Simulation summary

Crystal; Symmetry; Case; Theory; Remark; Result; expt.
AlN, doped with 10^15.7 cm⁻³ Mg and 10^19 cm⁻³ In, grown at 900 °C with anion share 1 and 10^0 bar of hydrogen, annealed at 600 °C; -; -; VASP (PBEsol with hybrid band edges); hydrogen from H2 or its compound with the anion, whichever gives it the lower chemical potential; thermal ionisation energy of the acceptor 1.22 eV; -
BKO4Si; No. 149; -; DFT (r2SCAN); -; "ρ 2.89 g/cc; E_coh 5.99 eV/atom"; -
Cu4La3Pt4; No. 71; -; DFT (r2SCAN); -; formation energy per atom -0.75 eV/atom; -
HoPt; No. 62; (101) facet; learned potential, on a structure that it relaxed and DFT didn't; -; E_ads(N) (MLIP relaxation and energy) -1.10 eV; -
F6PbTh; No. 187; -; hybrid DFT (HSE06); -; calculated Eg^dir 5.91 eV; -
In2Sc; No. 141; -; DFT (r2SCAN); -; V/N 22.6 Å^3/atom; -
BFN2Sr2; No. 62; -; DFT (r2SCAN); -; "ρ 3.94 g/cc; energy above the lowest-energy combination of other phases -18 meV atom⁻¹; E_coh 5.42 eV/atom"; BFN2Sr2 (orthorhombic): density 3.933 g/cm³ (X-ray density)
LaPtZn; No. 62; (210) facet; RPBE; -; "RPBE energy barrier for dissociative chemisorption of H2(g) 0.32 eV; H2 dissociation TS energy (RPBE) 0.32 eV; E_ads(dissociated H2, adjacent fragments, RPBE) -0.29 eV"; -
U; Fm-3m; no spin; DFT-PBE; -; V/N 21.7 Å^3/atom; U (Im-3m): volume 22.22 Å³/atom (diffraction)
Bi2Si3O6(BO3)2; I213; -; DFT (r2SCAN); -; energy above the lowest-energy combination of other phases 76 meV atom⁻¹; -
B-type NiSi2/Si (doping 3 × 10²⁰ cm⁻³); -; -; DFT-PBEsol; -; "ideal work of separation 2.64 J/m^2; Fermi level depth in the slab's bands 0.00 eV"; -
HfTaAl4; P63mc; -; DFT (r2SCAN); -; V/N 16.3 Å^3/atom; -